Computed values

r2SCAN+rVV10 gives Na3Mn4Te6 (C2/m) a minimum manganese–tellurium bond distance d_min of 2.65 Å and a minimum sodium–tellurium bond distance d_min of 3.13 Å. r2SCAN+rVV10 gives C3H6LiO7P (P-1) an average volume per atom of 9.2 Å3/atom. Experiment gives C3H6LiO7P (P-1) a volume of 9.61 Å³/atom (85 K, diffraction). r2SCAN gives Ba2PdCmO6 (Fm-3m) a wavelength at the reflectance minimum of 580 nm and a reflectance R(λ_dip) of 11 %. r2SCAN gives Ti7Cr6 (C2/m) a density of states at the Fermi level of 0.82 per eV per atom. r2SCAN+U+rVV10 gives TlFeBr4 (I4_1/amd) a conduction-band effective mass of 6.10 m_0. HSE06 gives FrClF4 (Immm) a calculated lowest direct bandgap of 5.53 eV, a calculated band gap with SOC of 5.50 eV and a calculated smallest same-k valence-to-conduction gap with SOC of 5.50 eV. r2SCAN gives CoPa2S6 (P21/c) a calculated lowest direct bandgap of 0.52 eV and a calculated band gap with SOC of 0.40 eV. r2SCAN predicts that K2Ni2HfSe4 (P-1) has a magnetic moment per atom of 0.00 μB per atom. r2SCAN gives Rh3B2 (Fdd2) an avg. Bader vol. (Rh) of 14.8 Å^3 and an avg. Bader vol. (B) of 6.7 Å^3. r2SCAN+rVV10 gives C6H4O2NI (P21) an energy above the ground-state hull of 500 meV per atom, an E_coh per atom of 4.84 eV atom⁻¹, a density ρ of 2.40 g/cm3 and a SOC-corrected formation energy of -0.009 eV atom⁻¹. r2SCAN gives BaNb2F11 (Ibam) a calculated energy band gap of 0.00 eV. r2SCAN+rVV10 predicts that La3MnAlSe7 (P6_3) has a size of the Mn NMR quadrupolar coupling C_Q of 3.02 MHz, a highest Mn NQR frequency of 0.907 MHz, a V_zz at the Al nucleus of -0.152 ×10²¹ V/m², a quadrupole asymmetry parameter for aluminum of 0.00, a size of the Al NMR quadrupolar coupling C_Q of 0.539 MHz and a highest Al NQR frequency of 0.162 MHz. r2SCAN gives CaLa2Zn4Si4 (Immm) an average Bader charge of Ca of 1.39 e, an average Bader charge of La of 1.45 e, an average Bader charge of Zn of -0.20 e and an average Bader charge of Si of -0.87 e. r2SCAN gives Ba6Sr2Pt (Fm-3m) an avg. Bader vol. (Ba) of 50.6 Å^3, an avg. Bader vol. (Sr) of 86.1 Å^3 and an avg. Bader vol. (Pt) of 46.5 Å^3. r2SCAN predicts that La3Au4In4 (Immm) has a real part of the dielectric function at 633 nm of 0.51 and an ε_2 at 633 nm of 22. r2SCAN+rVV10 predicts that BaCoGe (Cmme) has an average volume per atom of 27.8 Å3/atom.